{"formula": "Zn3BeS4", "sg": "R3m", "case": "temperature: 600, carriers: electrons, doping: 19", "xc": "r2SCAN's bands with HSE06's correction to the gap (with spin-orbit coupling)", "computed band gap including spin-orbit coupling [eV]": 3.86}
{"formula": "CuAlTe2", "sg": "I-42d", "case": "temperature: 300, carriers: electrons, doping: 19", "xc": "r2SCAN's bands with HSE06's correction to the gap (with spin-orbit coupling)", "computed band gap including spin-orbit coupling [eV]": 2.06, "lab value": "band gap = 2.06 eV"}
{"formula": "Ti₇MnSr₅Ba₃O₂₄", "sg": "Cm, #8", "xc": "r2SCAN+U", "computed band gap including spin-orbit coupling [eV]": 2.07}
{"formula": "BaMg2O3", "sg": "Immm", "case": "temperature: 900, carriers: electrons, doping: 19", "xc": "r2SCAN's bands with HSE06's correction to the gap (with spin-orbit coupling)", "computed band gap including spin-orbit coupling [eV]": 4.71}
{"formula": "chalcopyrite SnBeP₂", "case": "temperature: 300, carriers: holes, doping: 19", "xc": "r2SCAN", "computed band gap including spin-orbit coupling [eV]": 1.17}
{"formula": "Ga7AlP8", "sg": "F-43m", "xc": "HSE06", "computed band gap including spin-orbit coupling [eV]": 2.24, "density ρ [g/cm³]": 3.88, "signed distance to the hull of all other phases (positive above) [meV/atom]": 3}
{"formula": "NaLa5Mg4W4O24", "sg": "Cm", "xc": "HSE06", "computed band gap including spin-orbit coupling [eV]": 4.58, "density ρ [g/cm³]": 6.67, "signed distance to the hull of all other phases (positive above) [meV/atom]": 14}
{"formula": "AlInSb₂", "sg": "P4̄m2, #115", "case": "temperature: 600, carriers: electrons, doping: 19", "xc": "r2SCAN's bands with HSE06's correction to the gap (with spin-orbit coupling)", "computed band gap including spin-orbit coupling [eV]": 1.05}
{"formula": "chalcopyrite CdSiAs₂", "case": "gap: HSE06, wavelength: 589, thickness: 500", "xc": "HSE06 (with r2SCAN's spin-orbit coupling added)", "computed band gap including spin-orbit coupling [eV]": 1.40, "computed offset of the smallest direct gap above the band gap in the presence of spin-orbit interaction [eV]": 0.00, "lab value": "band gap = 1.55 eV"}
{"formula": "PbHfS3", "sg": "Pnma", "case": "temperature: 300, carriers: holes, doping: 19", "xc": "r2SCAN's bands with HSE06+D3's correction to the gap (with spin-orbit coupling)", "computed band gap including spin-orbit coupling [eV]": 1.68}
{"formula": "Ti9GeO20", "sg": "C2/m", "xc": "HSE06", "computed band gap including spin-orbit coupling [eV]": 3.36}
{"formula": "Ag2ZnGeTe4", "sg": "I-4", "case": "temperature: 600, carriers: electrons, doping: 19", "xc": "r2SCAN", "computed band gap including spin-orbit coupling [eV]": 0.24}